Within GW (G0W0@PBE), CaCdZn2O4 (Amm2) (-1.5% biaxial strain in the (010) plane) is found to have a theoretical smallest direct gap of 1.812 eV.
Within GGA-PBEsol, ScAl3N4 (C2/m) (on the lattice of GaAl3N4) is found to have a theoretical smallest direct gap of 2.822 eV.
Ta3VO10 (Pm) (-0.75% biaxial strain in the (100) plane) was studied in r²SCAN, where its theoretical smallest direct gap equals 2.037 eV.
Na2SnPbI6 (P4/mmm) was studied in GGA-PBEsol, where its theoretical smallest direct gap equals 0.501 eV.
Within HSE, rutile TiO2 (-2% uniaxial strain along [001]) is found to have a theoretical smallest direct gap of 3.365 eV. As measured, unstrained TiO2 (rutile, P42/mnm) has a smallest direct gap of 3.2 eV.
Within GGA-PBE, Li2ZnCdP2 (P-4m2) (+1% uniaxial strain along [100]) is found to have a theoretical smallest direct gap of 0.912 eV.
Within r²SCAN, Al4Te2SeS (P3m1) (at 1 GPa) is found to have a theoretical smallest direct gap of 1.698 eV.
ZrTi3O8 (P1) (-0.5% biaxial strain in the (001) plane) was studied in GGA-PBE, where its theoretical smallest direct gap equals 2.656 eV.
Within vdW-DF-C09, fluorite CdF2 is found to have a theoretical smallest direct gap of 3.435 eV. In the lab, it shows a smallest direct gap of 8.7 eV.
wurtzite CuI (+1% uniaxial strain along [0001]) was studied in GGA-PBE, where its theoretical smallest direct gap equals 1.130 eV. In the lab, unstrained CuI (sphalerite, F-43m) shows a band gap of 3.06 eV (298 K).
Within HSE06@PBE, ZnSiN2 (R3m) (-2.25% uniaxial strain along [11-20]) is found to have a theoretical smallest direct gap of 2.164 eV.
Within PBE0@PBE, K2ZnF2Cl2 (I4/mmm) is found to have a theoretical smallest direct gap of 6.931 eV.
Within GW (G0W0@PBEsol), Cu2InGaO4 (P-3m1) (+2% uniaxial strain along [0001]) is found to have a theoretical smallest direct gap of 2.115 eV.
VPO5 (C2/m) was studied in HSE03, where its theoretical smallest direct gap equals 3.315 eV.
Na3AgS2 (Ibam) (+1% biaxial strain in the (001) plane) was studied in HSE06@PBE, where its theoretical smallest direct gap equals 3.558 eV.
cubic Na3SbSe4 (I-43m) (-1% biaxial strain in the (001) plane) was studied in DFT-LDA, where its theoretical smallest direct gap equals 0.725 eV.